When tetragonal TlAuUNTe (No. 129) is calculated with DFT-r2SCAN, the computed VBM–CBM gap is 0.00 eV.
When Na2MgPb (P63/mmc) is calculated with DFT-HSE06, the computed VBM–CBM gap is 0.00 eV. In the lab, it shows a band gap of 0 eV (metallic, no gap).